First-principles data

* Ga2SeS (space group P63mc), -0.75% (0001) biaxial strain: PBE+D3(BJ) lattice constant a 3.652 Å, lattice constant c 15.74 Å, density 4.575 g/cm³, mean distance to the nearest neighbour 2.402 Å, shortest distance from Se to its first shell of neighbours 2.442 Å, longest distance from Se to its first shell of neighbours 2.442 Å
* scandium lead tantalum oxide ScPb2TaO6 (space group Pmm2), +1% (001) biaxial strain: DFT (PBEsol) lattice constant a 4.053 Å, lattice constant b 8.197 Å, lattice constant c 4.122 Å, density 8.929 g/cm³, mean distance to the nearest neighbour 2.056 Å, shortest distance from Sc to its first shell of neighbours 1.985 Å
* PbS, sheet: DFT (PBEsol) lattice constant a 4.168 Å, mean distance to the nearest neighbour 2.662 Å, height between the outermost atoms 2.805 Å
* InLiO (space group C2/m): DFT (r2SCAN) lattice constant a 6.344 Å, lattice constant b 7.217 Å, lattice constant c 8.577 Å, density 4.662 g/cm³, mean distance to the nearest neighbour 2.014 Å, β of the conventional cell 91.69 °
* gold copper germanide AuCuGe2 (space group P-3m1): DFT (PBE) lattice constant a 3.966 Å, lattice constant c 5.267 Å, density 9.392 g/cm³, mean distance to the nearest neighbour 2.579 Å, shortest distance from Ge to its first shell of neighbours 2.561 Å, longest distance from Ge to its first shell of neighbours 2.730 Å
* AlBN2 (space group P3m1), +3% (0001) biaxial strain: DFT (PBEsol) lattice constant a 2.937 Å, lattice constant c 4.613 Å, density 3.171 g/cm³, mean distance to the nearest neighbour 1.658 Å, shortest distance from B to its first shell of neighbours 1.514 Å, longest distance from B to its first shell of neighbours 1.514 Å
* Pt-Ni-Al compound Pt3Ni12Al (space group P4/mmm): DFT (PBE) lattice constant a 3.629 Å, lattice constant c 14.46 Å
* nickel boride Ni4B3 (space group C2/c): DFT (PBE) lattice constant a 6.375 Å, lattice constant b 4.895 Å, lattice constant c 7.847 Å, density 7.413 g/cm³, mean distance to the nearest neighbour 1.987 Å, β of the conventional cell 102.1 ° [experiment: a = 6.428, b = 4.88, c = 7.819 Å (crystal structure refinement, on the paper's own axes), density 7.43 g/cm³ (monoclinic, theoretical density from lattice)]
* Mo4SSe3Te4 (space group Pm), -0.8% uniaxial strain parallel to [010]: r2SCAN+rVV10 lattice constant a 5.913 Å, lattice constant b 3.381 Å, lattice constant c 13.63 Å, density 7.088 g/cm³, mean distance to the nearest neighbour 2.568 Å, shortest distance from Se to its first shell of neighbours 2.539 Å
* wurtzite BAs (space group P63mc), -1.2% (0001) biaxial strain: DFT (PBEsol) lattice constant a 3.321 Å, lattice constant c 5.575 Å, density 5.347 g/cm³, mean distance to the nearest neighbour 2.045 Å, shortest distance from B to its first shell of neighbours 2.045 Å, longest distance from B to its first shell of neighbours 2.078 Å [experiment: unstrained BAs (F-43m): density 5.22 g/cm³]
* iridium cobalt nickel silicide IrCoNi2Si4 (space group Pm), +1.2% (001) biaxial strain: DFT (PBEsol) lattice constant a 5.310 Å, lattice constant b 3.283 Å, lattice constant c 5.744 Å, density 7.975 g/cm³, mean distance to the nearest neighbour 2.299 Å, shortest distance from Si to its first shell of neighbours 2.251 Å
* indium aluminum gallium antimonide InAlGa3Sb5 (space group Pm), +3% uniaxial strain parallel to [001]: DFT (PBEsol) lattice constant a 7.542 Å, lattice constant b 4.384 Å, lattice constant c 18.64 Å, density 5.228 g/cm³, mean distance to the nearest neighbour 2.687 Å, shortest distance from Sb to its first shell of neighbours 2.669 Å
* MgCa3LiB3N6 (space group R-3m), +3.6% (0001) biaxial strain: DFT (r2SCAN) lattice constant a 10.38 Å, lattice constant c 5.674 Å, density 2.521 g/cm³, mean distance to the nearest neighbour 1.733 Å, shortest distance from N to its first shell of neighbours 1.336 Å, longest distance from N to its first shell of neighbours 1.336 Å
* hexagonal InN, -1.2% (11-20) biaxial strain: DFT (PBEsol) lattice constant a 3.517 Å, lattice constant c 5.647 Å, density 6.990 g/cm³, mean distance to the nearest neighbour 2.147 Å, shortest distance from In to its first shell of neighbours 2.147 Å, longest distance from In to its first shell of neighbours 2.155 Å [experiment: unstrained InN (P63mc): a = 3.54, c = 5.7 Å; unstrained InN (wurtzite, P63mc): density 6.88 g/cm³ (300 K)]
* Fe-Co-Ni compound Fe2CoNi (space group Pmmm): DFT (PBEsol) lattice constant a 2.480 Å, lattice constant b 3.477 Å, lattice constant c 4.995 Å, density 8.839 g/cm³, mean distance to the nearest neighbour 2.472 Å, shortest distance from Ni to its first shell of neighbours 2.477 Å
* Cu (space group Fm-3m): DFT (PBE) lattice constant a 3.641 Å, density 8.747 g/cm³, mean distance to the nearest neighbour 2.574 Å [experiment: a = 3.615 Å (fcc, precise measurement), density 8.93 g/cm³ (wire)]
* BiSbTe2 (space group P3m1): PBE+D3(BJ) lattice constant a 4.293 Å, lattice constant c 24.75 Å, density 7.388 g/cm³, mean distance to the nearest neighbour 3.050 Å
* Sr2CeSnO6 (space group P4/mmm), at 9 GPa: DFT (PBEsol) lattice constant a 5.851 Å, lattice constant c 4.161 Å, density 6.179 g/cm³, mean distance to the nearest neighbour 2.204 Å, shortest distance from Sn to its first shell of neighbours 1.989 Å, longest distance from Sn to its first shell of neighbours 2.081 Å
* tungsten molybdenum selenide W3MoSe8 (space group Pmm2), +1.6% uniaxial strain parallel to [100]: rev-vdW-DF2 lattice constant a 3.355 Å, lattice constant b 13.04 Å, lattice constant c 5.703 Å, density 8.517 g/cm³, mean distance to the nearest neighbour 2.540 Å, shortest distance from Mo to its first shell of neighbours 2.541 Å
* lithium gallium oxide LiGaO2 (space group Pna21): DFT (PBEsol) lattice constant a 5.401 Å, lattice constant b 6.370 Å, lattice constant c 5.016 Å, density 4.182 g/cm³, mean distance to the nearest neighbour 1.879 Å [experiment: a = 5.406, b = 6.38, c = 5.013 Å (beta, orthorhombic, Pna2_1 setting, X-ray powder diffraction, on the paper's own axes), density 4.187 g/cm³ (orthorhombic, point group mm2, single crystal)]
* molybdenum rhenium sulfide MoReS4 (space group Pmma), +1.5% uniaxial strain parallel to [010]: PBE+D3(BJ) lattice constant a 12.01 Å, lattice constant b 3.157 Å, lattice constant c 5.427 Å, density 6.626 g/cm³, mean distance to the nearest neighbour 2.387 Å, shortest distance from S to its first shell of neighbours 2.369 Å
* InGaAlN3 (space group P3m1), +3.6% uniaxial strain along [11-20]: DFT (PBEsol) lattice constant a 3.266 Å, lattice constant c 15.97 Å, density 5.578 g/cm³, mean distance to the nearest neighbour 1.950 Å, shortest distance from Ga to its first shell of neighbours 1.926 Å, longest distance from Ga to its first shell of neighbours 2.011 Å
* AlGaAsSb (space group R3m), -0.8% (0001) biaxial strain: DFT (PBE) lattice constant a 4.188 Å, lattice constant c 20.81 Å, density 4.624 g/cm³, mean distance to the nearest neighbour 2.533 Å, shortest distance from Ga to its first shell of neighbours 2.493 Å, longest distance from Ga to its first shell of neighbours 2.615 Å
* YTiGe (space group P4/nmm): DFT (PBEsol) lattice constant a 4.011 Å, lattice constant c 7.585 Å, density 5.700 g/cm³, mean distance to the nearest neighbour 2.795 Å [experiment: a = 4.049, c = 7.63 Å (diffraction)]
* chromium manganese silicide Cr3MnSi4 (space group R3), -0.8% (0001) biaxial strain: DFT (LDA) lattice constant a 6.324 Å, lattice constant c 7.802 Å, density 5.960 g/cm³, mean distance to the nearest neighbour 2.259 Å, shortest distance from Cr to its first shell of neighbours 2.267 Å, longest distance from Cr to its first shell of neighbours 2.779 Å
* Co4NiSi10 (space group Immm), +0.8% biaxial strain in the (001) plane: DFT (r2SCAN) lattice constant a 3.791 Å, lattice constant b 5.358 Å, lattice constant c 18.69 Å, density 5.031 g/cm³, mean distance to the nearest neighbour 2.293 Å, shortest distance from Co to its first shell of neighbours 2.283 Å
* MoSn3S8 (space group R-3m), -1.2% biaxial strain in the (0001) plane: DFT (r2SCAN) lattice constant a 7.308 Å, lattice constant c 17.76 Å, density 4.296 g/cm³, mean distance to the nearest neighbour 2.494 Å, shortest distance from Sn to its first shell of neighbours 2.581 Å, longest distance from Sn to its first shell of neighbours 2.584 Å
* orthorhombic PdS2: rVV10 lattice constant a 5.591 Å, lattice constant b 5.665 Å, lattice constant c 7.509 Å, density 4.763 g/cm³, mean distance to the nearest neighbour 2.202 Å [experiment: a = 5.46, b = 5.541, c = 7.531 Å (diffraction, on the paper's own axes), density 4.75 g/cm³]
* ZrTaW4N6 (space group P3m1): DFT (PBEsol) lattice constant a 2.922 Å, lattice constant c 16.77 Å, density 14.62 g/cm³, mean distance to the nearest neighbour 2.156 Å, shortest distance from Ta to its first shell of neighbours 2.196 Å, longest distance from Ta to its first shell of neighbours 2.203 Å
* SnSSe, atomically thin sheet, uniaxial strain of +1.5% in the sheet plane, transverse to the shortest primitive vector: DFT (PBE) lattice constant a 3.775 Å, lattice constant b 13.28 Å, mean distance to the nearest neighbour 2.652 Å, height between the outermost atoms 3.279 Å, shortest distance from S to its first shell of neighbours 2.604 Å, longest distance from S to its first shell of neighbours 2.639 Å
* ScMg2SbO2 (space group I4/mmm), at 4 gigapascals: DFT (PBEsol) lattice constant a 3.981 Å, lattice constant c 10.83 Å, density 4.788 g/cm³, mean distance to the nearest neighbour 2.206 Å, mean distance from the Sb site to its 4 nearest neighbours 2.815 Å
* orthorhombic TiLa2O5: DFT (PBE) lattice constant a 11.06 Å, lattice constant b 3.933 Å, lattice constant c 11.54 Å, density 5.367 g/cm³, mean distance to the nearest neighbour 2.084 Å, shortest distance from La to its first shell of neighbours 2.394 Å [experiment: a = 11.009, b = 3.943, c = 11.406 Å (diffraction, on the paper's own axes), density 5500 kg/m³, or 5.5 g/cm³]